Simulation summary

According to MACE-MPA-0 (machine-learned potential), BaPbHf2O6 (Amm2, No. 38) (remark: without LO-TO splitting) has a top optical phonon of 715 cm-1.
At the PBEsol level, Cs2ClBr (P4/mmm) (+3.6% biaxial strain in the (001) plane) (remark: without LO-TO splitting) shows a top optical phonon of 113 cm-1.
At the r2SCAN level, Cs5AgTe3 (P-62m) (remark: without LO-TO splitting) shows a top optical phonon of 121 cm-1.
At the MACE-MPA-0 (machine-learned potential) level, ordered Sn0.5Ge0.5Te2 (Cmmm, No. 65) (remark: doubtful: it relaxed to a cell whose proportions differ from the given one's by over 8%; without LO-TO splitting) shows a top optical phonon of 121 cm-1.
At the EAM (force field) level, L10 NiFe (-1.5% biaxial strain in the (100) plane) (remark: without LO-TO splitting) shows a top optical phonon of 313 cm-1.
According to PBE+D3(BJ), WS2 (P6_3/mmc, No. 194) (-1% biaxial strain in the (0001) plane) (remark: without LO-TO splitting) has a top optical phonon of 443 cm-1. In experiments on unstrained WS2 (P63/mmc), the highest zone-centre phonon is 438.3 cm⁻¹ (powder, 300 K, infrared reflectance).
According to PET-OMAD-S (machine-learned potential), HgZnSSe (R3m, No. 160) (remark: without LO-TO splitting) has a top optical phonon of 293 cm-1.
According to PET-OMat-S (machine-learned potential), Fe2Pt2PdNi3 (Pmm2, No. 25) (remark: without LO-TO splitting) has a top optical phonon of 244 cm-1.
According to optB88-vdW, a 2D slab of WSe2 (remark: without LO-TO splitting) has a top optical phonon of 296 cm-1.
According to PBEsol+D3(BJ), ordered ZnS0.5Te0.5 (P6_3mc, No. 186) (remark: without LO-TO splitting) has a top optical phonon of 347 cm-1.
According to PET-OMat-S (machine-learned potential), Pb3Ge8C (Pm, No. 6) (remark: without LO-TO splitting) has a top optical phonon of 679 cm-1.
At the PET-OMAD-S (machine-learned potential) level, LaZnPO (P4/nmm, No. 129) (-1% biaxial strain in the (100) plane) (remark: without LO-TO splitting) shows a top optical phonon of 402 cm-1.
According to PBEsol, rock-salt NaCl (Fm-3m) (remark: without LO-TO splitting) has a top optical phonon of 169 cm-1. Experiment gives NaCl (Fm-3m) a highest zone-centre phonon of 164 cm⁻¹ (film, far-infrared transmission).
At the WC level, cubic ReO3 (Pm-3m) (+1% biaxial strain in the (110) plane) (remark: without LO-TO splitting) shows a top optical phonon of 735 cm-1.
According to PET-MAD-S 1.6 (machine-learned potential), Na2Zr3Cl8 (R3m, No. 160) (remark: without LO-TO splitting) has a top optical phonon of 296 cm-1.
At the EAM (force field) level, TiTaNi3Al3 (R3m, No. 160) (remark: without LO-TO splitting) shows a top optical phonon of 267 cm-1.
At the GFN1-xTB (tight binding) level, SiGe (P21/m) (remark: without LO-TO splitting) shows a top optical phonon of 429 cm-1. As measured, Si0.5Ge0.5 (diamond-type random alloy, Fd-3m) has a highest zone-centre phonon of 490 cm⁻¹ (film, 300 K, Raman scattering).
According to MACE-MPA-0 (machine-learned potential), Sb7As (R3m, No. 160) (remark: without LO-TO splitting) has a top optical phonon of 173 cm-1.
At the LDA level, Pb3Ge2 (R-3m, No. 166) (remark: without LO-TO splitting) shows a top optical phonon of 117 cm-1.
According to PET-OMat-S (machine-learned potential), WNiP2 (P-3m1, No. 164) (remark: without LO-TO splitting) has a top optical phonon of 384 cm-1.
At the PBE+D3(BJ) level, ordered Hg0.5Zn0.5S (P3m1, No. 156) (remark: without LO-TO splitting) shows a top optical phonon of 328 cm-1.
According to rVV10, Ga4TeSeS2 (P3m1, No. 156) (+1.5% biaxial strain in the (0001) plane) (remark: without LO-TO splitting) has a top optical phonon of 292 cm-1.
At the MACE-MPA-0 (machine-learned potential) level, AuTlTe2 (I-4m2) (-2.25% biaxial strain in the (001) plane, other dimensions held) (remark: without LO-TO splitting) shows a top optical phonon of 118 cm-1.
At the PBE level, cubic BaSnO3 (Pm-3m) (remark: without LO-TO splitting) shows a top optical phonon of 564 cm-1. Experimentally, it has a highest zone-centre phonon of 723 cm⁻¹ (cubic perovskite, single crystal, LO3 mode, flux-grown, far-IR spectroscopy).
At the EAM (force field) level, W5Mo2 (Fmmm, No. 69) (remark: without LO-TO splitting) shows a top optical phonon of 260 cm-1.
According to r2SCAN, ScCdInO4 (R3m, No. 160) (at 7.5 GPa) (remark: without LO-TO splitting) has a top optical phonon of 635 cm-1.
At the PBEsol level, B2 RuGa (Pm-3m) (remark: without LO-TO splitting) shows a top optical phonon of 223 cm-1.
According to MACE-MPA-0 (machine-learned potential), Nb2ZrRe (P2/m) (remark: without LO-TO splitting) has a top optical phonon of 217 cm-1.
At the PET-OMat-S (machine-learned potential) level, CuCrAsI (R3m, No. 160) (remark: without LO-TO splitting) shows a top optical phonon of 257 cm-1.
According to rSCAN, rock salt AgCl (remark: without LO-TO splitting) has a top optical phonon of 116 cm-1. Experimentally, it has a highest zone-centre phonon of 105 cm⁻¹ (290 K, far-infrared reflection).
According to PBE+D3(BJ), TiPtS4 (P-3m1, No. 164) (remark: without LO-TO splitting) has a top optical phonon of 361 cm-1.
According to LDA, YSeH (P-6m2, No. 187) (+1.2% uniaxial strain along [11-20]) (remark: without LO-TO splitting) has a top optical phonon of 1135 cm-1.